Formula & Space group & observed & Theory & Result \\
\hline
SbNO₂F₆ & No. 65 & a = 6.812, b = 7.352, c = 5.566 Å (150 K, X-ray diffraction, on the paper's own axes) & HSE06+D3 & cell length a 6.856 Å; unit-cell edge length c 5.627 Å; theoretical density 3.288 g cm⁻³; average nearest-neighbor distance 1.662 Å; shortest bond length from Sb to its first coordination sphere 1.887 Å; longest Sb bond length in the first coordination shell 1.899 Å \\
Al₂In₂PSb₃ & No. 160 & - & PET-OMAD-S (machine-learned potential) & volume per atom 29.3 Å³/atom \\
Co₃Ge & No. 194 & - & DFT-HSE06 & D(E) averaged from about 0.2 eV below to about 0.2 eV above E_F 0.396 states/eV per atom; degree of spin polarisation around E_F -37.07 %; highest spin moment of any atom 1.928 μ_B \\
Al₃GaSbAs₃ & No. 156 & - & DFT-r2SCAN & electron effective mass 0.10 m_e \\
IrPtGe2Si2 & R-3m & - & MACE-MPA-0 (machine-learned potential) & lowest zone-center optical phonon frequency (negative if imaginary) 52.85 cm^-1 \\
Li5PS & P4/mmm & - & DFT-r2SCAN & volume per atom 14.0 Å³/atom \\
Bi₂Sb₂STe₅ & No. 160 & - & PET-OMat-S+D3(BJ) (machine-learned potential) & lowest zone-center optical phonon frequency (negative if imaginary) 18.52 cm^-1 \\
ZrNb₄C₄ & No. 87 & - & DFT-r2SCAN & D(E) averaged from about 0.2 eV below to about 0.2 eV above E_F 0.441 states/eV per atom \\
BiTi₂Nb₂Sb & No. 107 & - & DFT-r2SCAN & lowest zone-center optical phonon frequency (negative if imaginary) 84.32 cm^-1 \\
LiBaSrO6At & F-43m & - & DFT-HSE06 & formation energy -1.76 eV/atom \\
In2AlSb2As & Cm & - & PET-MAD-S 1.6 (machine-learned potential) & formation energy -0.30 eV/atom \\
NbW₂Se₆ & No. 8 & - & rev-vdW-DF2 & formation energy -0.65 eV/atom \\